First-principles data

Measurements on MnSi (P213) find a saturation magnetisation of 0.188 T (field-induced saturation, low temperature). Measurements on MnSi (cubic B20, P213) find an ordered moment of 0.4 μB (for Mn, 0 K). We ran r²SCAN on tetragonal manganese monosilicide (MnSi) [P4/mmm, No. 123] and found that its highest magnetic moment on any atom is 1.71 μB, its μ0M is 0.00 T, its absolute DOS spin polarization at EF is 0.00 % and its min(E_non-FM) − EFM is -66 meV per magnetic atom.
We ran HSE06 on CoGa2S4 [I-4] and found that its highest magnetic moment on any atom is 2.54 μB, its μ0M is 0.00 T and its min(E_non-FM) − EFM is -4 meV per magnetic atom.
We ran r²SCAN on Fe3Ni3B2 [P21] and found that its highest magnetic moment on any atom is 2.59 μB, its μ0M is 1.26 T, its absolute DOS spin polarization at EF is 38 % and its min(E_non-FM) − EFM is 44 meV per magnetic atom.
When orthorhombic Se8Ta5 [Pmma, No. 51] is calculated with r²SCAN+rVV10 (remark: the magnetic order is undecided), the highest magnetic moment on any atom is 0.79 μB, the μ0M is 0.00 T, the absolute DOS spin polarization at EF is 0.00 % and the min(E_non-FM) − EFM is -3 meV per magnetic atom.